NiWNb2Mo4 (P4/mmm, tetragonal) (biaxially strained by +1% in the (001) plane) was studied in DFT-PBE, where its lattice parameter a equals 4.530 angstrom, its unit-cell edge length c equals 6.245 angstrom, its volumetric mass density equals 10.52 g/cm³, its average distance from each atom to its closest neighbor equals 2.748 angstrom, its minimum first-shell distance around W equals 2.746 angstrom and its maximum distance from W to its first-shell neighbors equals 2.746 angstrom.
BiSbSeTe2 (Cm, monoclinic) (biaxially strained by -2% in the (001) plane) was studied in PBE+D3(BJ), where its lattice parameter a equals 19.52 angstrom, its cell length b equals 4.164 angstrom, its unit-cell edge length c equals 7.467 angstrom, its volumetric mass density equals 7.327 g/cm³, its average distance from each atom to its closest neighbor equals 2.939 angstrom and its minimum first-shell distance around Se equals 2.826 angstrom.
MnVAs2Br2 (Pm, monoclinic) (at a pressure of 1 GPa) was studied in DFT-PBEsol, where its lattice parameter a equals 5.712 angstrom, its cell length b equals 3.412 angstrom, its unit-cell edge length c equals 6.051 angstrom, its volumetric mass density equals 5.851 g/cm³, its average distance from each atom to its closest neighbor equals 2.426 angstrom and its minimum first-shell distance around As equals 2.355 angstrom.
FeZn13 (C2/m, monoclinic) was studied in DFT-PBEsol, where its lattice parameter a equals 10.58 angstrom, its cell length b equals 7.418 angstrom, its unit-cell edge length c equals 5.015 angstrom, its volumetric mass density equals 7.790 g/cm³, its average distance from each atom to its closest neighbor equals 2.529 angstrom and its angle between the a and c axes of the conventional cell equals 101.1 °. In experiments on it, a = 13.408, b = 7.605, c = 5.074 Å (X-ray diffraction, on the paper's own axes) and the density is 7.18 g/cm³ (monoclinic).
Within DFT-PBE, Cr2Fe2C (P4/mmm, tetragonal) (ε_[001] = -1%, uniaxial) (remark: doubtful) is found to have a lattice parameter a of 3.686 angstrom, a unit-cell edge length c of 3.797 angstrom, a volumetric mass density of 7.329 g/cm³, an average distance from each atom to its closest neighbor of 2.007 angstrom, a minimum first-shell distance around Cr of 1.898 angstrom and a maximum distance from Cr to its first-shell neighbors of 2.646 angstrom.
Within DFT-PBEsol, scandium aluminate (C2/m, monoclinic) (ε_[100] = -1.5%, uniaxial) is found to have a lattice parameter a of 12.40 angstrom, a cell length b of 3.129 angstrom, a unit-cell edge length c of 5.860 angstrom, a volumetric mass density of 3.578 g/cm³, an average distance from each atom to its closest neighbor of 1.829 angstrom and a minimum first-shell distance around O of 1.764 angstrom. In the lab, unstrained ScAlO3 (perovskite, Pnma) shows a density of 4.28 g/cm³.
Within DFT-r2SCAN, tantalum nitride (I41md, tetragonal) (biaxially strained by -1% in the (001) plane) is found to have a lattice parameter a of 2.877 angstrom, a unit-cell edge length c of 10.30 angstrom, a volumetric mass density of 15.19 g/cm³, an average distance from each atom to its closest neighbor of 2.201 angstrom, a minimum first-shell distance around N of 2.201 angstrom and a maximum distance from N to its first-shell neighbors of 2.253 angstrom. As measured, unstrained TaN (phase not stated) has a density of 14.4 g/cm³.
Ga2NAs (Cm, monoclinic) was studied in DFT-r2SCAN, where its lattice parameter a equals 13.39 angstrom, its cell length b equals 3.590 angstrom, its unit-cell edge length c equals 8.580 angstrom, its volumetric mass density equals 5.730 g/cm³, its average distance from each atom to its closest neighbor equals 2.121 angstrom and its angle between the a and c axes of the conventional cell equals 105.7 °.